1. orthorhombic Cu2SrO3 (space group Cmmm), biaxially strained by -1.2% in the (010) plane: PBEsol density of states within about 0.2 eV of the Fermi level 0.317 states/eV per atom, energy relative to the unstrained cell 2.608 meV/atom, mean in-plane stress, positive in tension -2.142 GPa
2. tetragonal AlZr (space group P4/mmm): PET-MAD-S 1.6 (machine-learned potential) (remark: without LO-TO splitting) highest zone-center phonon frequency 294 cm⁻¹
3. cubic Pt3Nb (space group Pm-3m): PBEsol elastic constant C44 98.51 GPa, Poisson's ratio (Hill average) 0.355, longitudinal speed of sound in a polycrystal 4.684 km/s, transverse speed of sound in a polycrystal 2.218 km/s, elastic Debye temperature 298.7 K
4. trigonal AlGaN2 (space group P3m1): PBE bulk modulus 182 GPa
5. monoclinic SnGa2Cd3O8 (space group Cm), biaxially strained by +1% in the (100) plane: PBE lattice constant a 18.21 Å, lattice constant b 3.434 Å, lattice constant c 6.105 Å, density 6.344 g/cm³, mean distance to the nearest neighbour 2.053 Å, shortest distance from Cd to its first shell of neighbours 2.169 Å
6. trigonal MgGeN2 (space group P3m1), biaxially strained by +1% in the (0001) plane: PBEsol energy relative to the unstrained cell 2.192 meV/atom, mean in-plane stress, positive in tension 3.024 GPa
7. VMo3N4 (space group P-3m1): MACE-MPA-0 (machine-learned potential) (remark: without LO-TO splitting) highest zone-center phonon frequency 601 cm⁻¹
8. beta-GaSe (space group P63/mmc), -1.5% biaxial strain in the (0001) plane: PBE+D3(BJ) volume 24.1 Å³ per atom [measured: unstrained GaSe (P63/mmc): volume = 24.24 Å³/atom (diffraction)]
9. trigonal ZnCd2MgO4 (space group P3m1): PBE hole mass (harmonic mean over directions) 0.353 m_e
10. TaHfWC3 (space group Imm2), on the lattice of TaNbWC3: PBE mean distance to the nearest neighbour 2.207 Å, mean distance from the Hf site to its 6 nearest neighbours 2.239 Å
11. CaPd2Ge2 (space group I4/mmm), +3% biaxial strain in the (001) plane, other dimensions held: SCAN density of states within about 0.2 eV of the Fermi level 0.499 states/eV per atom
12. tetragonal BiLiGe2O6 (space group P4/mmm), at 9 gigapascals: HSE06+D3(BJ) calculated smallest direct gap 4.093 eV